Calculated properties

| formula | space group | measured | theory | result |
|---|---|---|---|---|
| BaNi3O6 | C2/m | - | r²SCAN | theoretical Eg^dir 0.70 eV |
| Ir2S3 | Pbcn | - | r²SCAN | theoretical Eg^dir 1.14 eV |
| AuCN | P6mm | - | HSE06 | theoretical Eg^dir 2.02 eV |
| ZnAlAsTe | Pmn2_1 | - | r2SCANh | theoretical Eg^dir 2.23 eV; calculated density 4.81 g/cm^3 |
| Be2HCl3 | P-31m | - | HSE06 | theoretical Eg^dir 7.32 eV |
| RbAg2NbS4 | Ama2 | - | HSE06 | theoretical Eg^dir 2.75 eV |
| MnV4O5 | C2/m | - | r2SCAN+U | theoretical Eg^dir 1.93 eV |
| GaHfTaO6 | P312 | - | HSE06 | theoretical Eg^dir 5.02 eV |
| YBr3 | P6_3/mmc | - | HSE06 | theoretical Eg^dir 3.82 eV |
| Mg2ZrBr6 | P21/m | - | HSE06 | theoretical Eg^dir 0.98 eV |
| K3AlBi2 | Ibam | - | HSE06 | theoretical Eg^dir 0.91 eV |
| Tl4BiO2F3 | P4/nmm | - | LDA | theoretical Eg^dir 1.10 eV |
| Rb2NaCeI6 | Fm-3m | - | r2SCAN+U | theoretical Eg^dir 2.08 eV |
| Cd(OH)2 | Pna21 | - | HSE06 | theoretical Eg^dir 3.39 eV |
| Ba2PbHfO6 | R-3 | - | HSE06 | theoretical Eg^dir 4.09 eV; calculated density 8.39 g/cm^3; energy relative to competing phases -1 meV atom⁻¹ |
| CsMgPtF5 | Imma | - | HSE06 | theoretical Eg^dir 3.07 eV |
| NaInSn2 | P2_12_12_1 | - | r²SCAN | theoretical Eg^dir 0.63 eV |
| KFeMo2O8 | P-3m1 | - | HSE06 | theoretical Eg^dir 3.89 eV |
| La2CrTcO8 | P-1 | - | r²SCAN | theoretical Eg^dir 0.41 eV |
| CaCrO3 | Pnma | - | r2SCAN+U | theoretical Eg^dir 0.81 eV |
| B2SeS2 | Cm | - | HSE06 | theoretical Eg^dir 3.20 eV |
| Cs2GaH3 | P6_3mc | - | HSEsol | theoretical Eg^dir 2.52 eV; calculated density 3.76 g/cm^3; energy relative to competing phases 29 meV atom⁻¹ |
| FrAlHBr3 | Pnma | - | HSE06+D3 | theoretical Eg^dir 6.38 eV; calculated density 4.09 g/cm^3 |
| chalcopyrite LiInSe2 | - | LiInSe2 (Pna21): band gap 2.86 eV; LiInSe2 (orthorhombic, Pna21): density 4.47 g/cm³ | HSE06 | theoretical Eg^dir 2.58 eV; calculated density 4.41 g/cm^3; energy relative to competing phases -83 meV atom⁻¹ |
| matlockite-type BiOBr | - | smallest direct gap 3.0 eV (293 K, optical absorption), band gap 2.8 eV (matlockite (PbFCl type), approximate) | HSE06 | theoretical Eg^dir 3.27 eV; theoretical Eg (with SOC) 2.67 eV |
| CaICl | C2/m | - | HSE06 | theoretical Eg^dir 5.27 eV |
| Cs3Cu2Br2Cl3 | R32 | - | HSE06 | theoretical Eg^dir 3.88 eV |
| Ba(BrO3)2 | C2/c | - | PBE | theoretical Eg^dir 4.26 eV |
| Li4TiS4 | P-43m | - | HSEsol | theoretical Eg^dir 3.89 eV; calculated density 1.82 g/cm^3 |
| Cs2ZrF6 | P-3m1 | - | PBE0 | theoretical Eg^dir 10.06 eV; calculated density 4.23 g/cm^3 |
| Cs2NaYbCl6 | Fm-3m | - | r²SCAN | theoretical Eg^dir 0.77 eV |
| tetragonal LiBO2 | - | LiBO2 (P21/c): optical gap 7.56 eV (vacuum-UV transmission cutoff), density 2.223 g/cm³ (298 K) | r2SCANh | theoretical Eg^dir 9.17 eV; calculated density 2.92 g/cm^3; energy relative to competing phases -29 meV atom⁻¹ |